Computed values

A two-dimensional crystal of InGaSSe [R3m, No. 160] (2 layers) was studied in PBE+D4 (remark: doubtful), where its E_vac − E_VBM equals 6.0 eV.

A sheet of Si6As5P was studied in DFT (LDA) (remark: doubtful), where its E_vac − E_VBM equals 5.6 eV.

the MoNbAs₂ (101̄0) surface [P3̄m1, No. 164] (14.4 Å film) was studied in RPBE, where its near-Fermi-level density of states (DOS, window half-width ≈ 0.2 eV) equals 0.521 states/eV per atom.

The (11-20) surface of hexagonal WO3 [P6/mmm] (8.6 Å film) was studied in DFT-PBE, where its E_vac − E_VBM equals 6.8 eV.

Within PET-OMat-S (machine-learned potential), the neutral Sb vacancy (next to 2 Al and 2 In) in In₂GaAlSb₄ [Pmm2, No. 25] (32-atom cell, from the pure elements) is found to have a formation energy of 2.4 eV.

the Ga₂AlAs₃ (112̄0) surface [P3m1, No. 156] (4.0 Å film) was studied in HSE06@PBE, where its electron affinity equals 3.4 eV.

sodium bismuth fluoride (NaBiF₄) [R3̄m, No. 166] was studied in DFT (LDA), where its average volume per atom equals 14 Å³/atom.

RhPt [P4/mmm, No. 123] was studied in PET-OMat-S (machine-learned potential), where its ΔH_mix from the Fm3̄m end members Pt and Rh equals -24.63 meV per atom.

Mg₂Cl₃Br [P6̄m2, No. 187] was studied in PBE+D3(BJ), where its average high-frequency dielectric constant equals 2.822, its isotropically averaged refractive index n(λ → ∞) equals 1.680 and its birefringence (ne − no) equals 0.089.

Within r2SCAN+D3(BJ), a two-dimensional crystal of PbSnO₂ [P4/nmm, No. 129] (2 layers) is found to have an electron affinity of 3.7 eV.

Within DFT-PBEsol, the PdNiGaAl (110) surface [P4mm, No. 99] (8.3 Å film) is found to have a near-Fermi-level density of states (DOS, window half-width ≈ 0.2 eV) of 0.462 states/eV per atom.

As measured, CdS (F-43m) has a volume of 24.81 Å³/atom (diffraction). Within MACE-MPA-0 (machine-learned potential), rock salt cadmium sulfide [Fm3̄m, No. 225] is found to have an average volume per atom of 21 Å³/atom.

In experiments on TiCo (Pm-3m), the band gap is 0 eV (a metal, no gap). TiCo [Pm3̄m, No. 221] was studied in optB88-vdW, where its theoretical Eg equals 0.0 eV.

Within PET-MAD-S 1.6 (machine-learned potential), the (112̄0) facet of diniobium carbide (Nb₂C) [P3̄m1, No. 164] (6.3 Å film) is found to have a surface energy γ of 3.3 J/m2.

Sc4AlGa3O12 [R3] was studied in DFT-PBE (remark: doubtful: it includes the strain energy of another functional's geometry), where its formation energy per atom equals -2.8 eV/atom.

Experiment gives WSi2 (I4/mmm) a work function of 4.62 eV. Within r2SCAN+D3(BJ), the (0001) surface of hexagonal WSi2 [P6422] (11.1 Å film) is found to have a workfunction of 4.2 eV.

Experiment gives InTe (Fm-3m) a volume of 29.22 Å³/atom (diffraction). Within MACE-MPA-0 (machine-learned potential), indium monotelluride (InTe) [Pnnm, No. 58] is found to have an average volume per atom of 34 Å³/atom.

A film, in (110) orientation, of cesium iodide (CsI) (about 10 Å thick, with Tl for the outermost Cs) was studied in DFT-PBE, where its mean NN distance equals 3.758 angstrom, its geometric thickness (center to center of the outermost atoms) equals 6.161 angstrom and its separation between a replacement atom and the closest atom in the rest of the thin film equals 3.651 angstrom.

Ga₃AsPN [P2₁, No. 4] was studied in DFT (LDA), where its energy relative to the composition-weighted average of Ga₃P₂N and Ga₃As₂N in their Cmc21 forms equals 2.054 meV per atom.

Within DFT-HSE06, the MgZn₂Te₃ (112̄0) surface [P3m1, No. 156] (8.9 Å film) is found to have a theoretical lowest direct bandgap of 2.763 eV.

the MgHgZnTe₃ (112̄0) surface [P3m1, No. 156] (6.7 Å film) was studied in DFT-PBE, where its surface energy γ equals 0.3 J/m2.

BaSrTi2O6 [Fm-3m] was studied in DFT-PBEsol, where its formation energy per atom equals -3.2 eV/atom.

Within DFT-PBE, lithium cuprate (Li₂CuO₂) [Immm, No. 71] (remark: doubtful) is found to have a near-Fermi-level density of states (DOS, window half-width ≈ 0.4 eV) of 0.446 states/eV per atom.

Substitutional Sn on the Al site in InAlS₃ [R3̄, No. 148] (1 in 6) was studied in DFT-PBEsol (remark: doubtful), where its net spin magnetization integrated over the cell equals 0.376 μ_B and its maximum site-projected spin moment equals 0.079 μ_B.

Within DFT-PBEsol, HfZr₃C₂N₂ [Cm, No. 8] (remark: doubtful: it includes the strain energy of another functional's geometry) is found to have a formation energy per atom of -1.5 eV/atom.

Within DFT-r2SCAN, substitutional Ca on the Y site in CaCu5-type YNi₅ (1 in 6) (remark: doubtful: it includes the strain energy of another functional's geometry) is found to have a substitutional energy of 1.3 eV.

Within DFT (LDA), HfP [Fm-3m] (remark: doubtful: it includes the strain energy of another functional's geometry) is found to have a formation energy per atom of -1.3 eV/atom.

Within DFT-r2SCAN, substitutional Nb on the Ta site in K₃TaO₈ [I4̄2m, No. 121] (1 in 4) is found to have a lattice parameter a of 6.812 angstrom, a unit cell dimension c of 7.763 angstrom, an average distance from the dopant site to its 8 nearest neighbors of 2.030 angstrom and a relative change in mean atomic volume of -0.036 %.

Within DFT-PBEsol, substitutional Zn on the Co site (next to 4 Co, 4 Cu and 4 Nb) in NbFeCo₃Cu₃ [P4̄m2, No. 115] (16.7% Zn) is found to have a lattice parameter a of 3.671 angstrom, a unit cell dimension c of 7.039 angstrom, an average distance from the dopant site to its 12 nearest neighbors of 2.605 angstrom and a relative change in mean atomic volume of 2.282 %.

Within rev-vdW-DF2, the (100) surface of PtNi2Al3 [Cmmm] (8.3 Å film) is found to have a near-Fermi-level density of states (DOS, window half-width ≈ 0.2 eV) of 0.441 states/eV per atom.

Sn₃Ge₅ [P4̄3m, No. 215] was studied in DFT-r2SCAN, where its near-Fermi-level density of states (DOS, window half-width ≈ 0.4 eV) equals 0.047 states/eV per atom.

the Ga₂AlPAs₂ (112̄0) surface [P3m1, No. 156] (8.0 Å film) was studied in DFT-r2SCAN (remark: doubtful: it includes the strain energy of another functional's geometry), where its surface energy γ equals 0.8 J/m2.